Simulation summary

With PET-OMAD-S (machine-learned potential), we obtain for a neutral Sn monovacancy (V_Sn) in TiSn3S8 [R-3m] (24-site supercell, all Δμ = 0 relative to the elemental phases) a formation energy of 2.22 eV.
Calculations on a (11-20)-oriented surface of NaHFCl [R3m] (10.2-Å-thick slab) with PW91 yield an electron affinity of 2.22 eV.
Calculations on the (001) surface of FeSb2 [Pnnm] (7.8 Å film) with PBEsol (remark: doubtful) yield a density of states within about 0.2 eV of the Fermi level of 0.889 states/eV per atom.
With PBE+D3(BJ), we obtain for a (001)-oriented surface of stishovite (silicon dioxide) [P4_2/mnm] (16.2-Å-thick slab) an ionization energy of 6.67 eV. In experiments on SiO2 (amorphous), the ionisation energy is 9.4 eV.
Calculations on Ba2ZrTiO6 [Amm2] with HSEsol yield a theoretical widest gap near the Fermi level of 4.268 eV and a theoretical gap between filled and empty levels of 4.268 eV. Measurements on Ba2ZrTiO6 (alloy, Pm-3m) find a band gap of 3.3 eV (diffuse reflectance).
Calculations on a two-dimensional (2D) nanosheet of MoSeTe [Pnma] (2 layers thick) with r2SCAN+rVV10 (remark: doubtful) yield a density of states within about 0.2 eV of the Fermi level of 0.174 states/eV per atom.
Calculations on a Ni substitutional (Ni_Fe) in bcc iron [Im-3m] (12.5% Ni-doped) with LDA yield a density of states within about 0.4 eV of the Fermi level of 1.062 states/eV per atom, a spin polarisation near the Fermi level of -12.38 %, a net spin moment of the cell of 17.48 μB and a largest spin moment on one atom of 2.478 μB.
With r2SCAN+rVV10, we obtain for a two-dimensional (2D) nanosheet of BiSbSeTe2 [C2/m] (2 layers thick) an ionization energy of 5.06 eV.
Calculations on a (10-10)-oriented surface of wurtzite indium(III) antimonide (15.9-Å-thick slab) with HSE06 yield an electron affinity of 3.83 eV. Measurements on InSb (zincblende, F-43m) find an electron affinity of 4.59 eV (298 K).
Calculations on Hf2TiSnO8 [Immm] with r²SCAN (remark: doubtful: it includes the strain energy of another functional's geometry) yield a formation energy of -3.23 eV per atom.
With LDA, we obtain for B2 nickel monoaluminide (remark: doubtful: it includes the strain energy of another functional's geometry) a formation energy of -0.67 eV per atom. When it is measured, the formation enthalpy is -28.3 kcal/mol (CsCl type, 298 K).
With PBEsol, we obtain for a (11-20)-oriented surface of GaAl4As3Sb2 [R3m] (8.3-Å-thick slab) an electron affinity of 4.27 eV.
With PET-OMAD-S (machine-learned potential), we obtain for Mg3La [Fm-3m] a volume of 26.0 Å³ per atom. In experiments on it, the volume is 26.16 Å³/atom (diffraction).
With PBEsol, we obtain for the (110) surface of Fe2CoPd [P4/mmm] (7.6 Å film) a mean distance to the nearest neighbour of 2.423 Å, a distance between the film's outermost nuclei of 5.786 Å and a shortest distance between two atoms of 2.341 Å.
With PBE, we obtain for the (110) surface of PtNiCu2 [Pmm2] (4.2 Å film) a work function of 5.30 eV.
Calculations on a (010)-oriented surface of Na2ZnSnO4 [C2/m] (7.9-Å-thick slab) with PBEsol+D3 yield a theoretical smallest direct gap of 0.793 eV.
With PBE, we obtain for Ni2Pt4Ge3 [Amm2] a volume of 14.9 Å³ per atom.
Calculations on Ge substituting for Si (site 6 of 7) in SnSi5 [Fmm2] (1 in 30) with PBE yield a substitution energy of 0.00 eV.
With LDA, we obtain for PdNiAl3 [P3m1] a volume of 14.3 Å³ per atom.
With PBE+D3(BJ), we obtain for a sheet of BiSbSTe2 [R3m] (3 layers) a mean distance to the nearest neighbour of 2.925 Å, a height between the outermost atoms of 26.61 Å and a mean spacing of the layers of 9.701 Å.
Calculations on a neutral Hf monovacancy (V_Hf) in HfNi2Si2 [I4/mmm] (25-atom simulation cell) with PBEsol yield a mean outward shift of the defect site's first shell of neighbours of 0.001 Å and a largest shift of a host atom of 0.080 Å.
Calculations on a (110)-oriented surface of Ag3Br2I [I4/mmm] (11.6-Å-thick slab) with PBE+D3 yield an electron affinity of 3.89 eV.
Calculations on Mn8Ru4SiGe3 [P-43m] with vdW-DF (remark: doubtful) yield a density of states within about 0.4 eV of the Fermi level of 0.500 states/eV per atom and a largest spin moment on one atom of 2.700 μB.
With PBEsol, we obtain for a (010)-oriented surface of monoclinic bismuth(III) oxide (4.0-Å-thick slab) an ionization energy of 5.33 eV.
With PBE, we obtain for a neutral Li-on-Ge antisite in Li2Ag4SnGe [R-3m] (32-atom cell) (remark: doubtful) a density of states within about 0.4 eV of the Fermi level of 0.229 states/eV per atom.
With PBEsol, we obtain for a sheet of GeBi2Te4 (remark: doubtful) an electron affinity of 4.81 eV.
Calculations on a (110)-oriented surface of tetragonal molybdenum disilicide (6.8-Å-thick slab) with PET-OMat-S (machine-learned potential) yield a surface energy of 2.00 J/m².
With PBEsol, we obtain for a neutral F interstitial in Cu2O [Pn-3m] (24-atom cell, O-rich) a formation energy of -1.72 eV.
Calculations on MgZn2S2Se [I-4m2] with PBE yield a lattice constant a of 3.978 Å, a lattice constant c of 16.85 Å, a density of 3.713 g/cm³, a mean distance to the nearest neighbour of 2.409 Å and a shortest distance between two atoms of 2.384 Å.
With SevenNet-0 (machine-learned potential), we obtain for rhombohedral K2Sn2O3 a volume of 22.6 Å³ per atom. In the lab, it shows a volume of 21.28 Å³/atom (diffraction).
Calculations on a two-dimensional (2D) nanosheet of HfZrS2Se2 [Cm] (2 layers thick) with r2SCAN+D3(BJ) (remark: doubtful) yield an ionization energy of 6.19 eV.
With PBE+D3, we obtain for zinc-blende GaP [F-43m] a theoretical smallest direct gap of 1.808 eV. In the lab, it shows a smallest direct gap of 2.8 eV (zincblende, 0 K).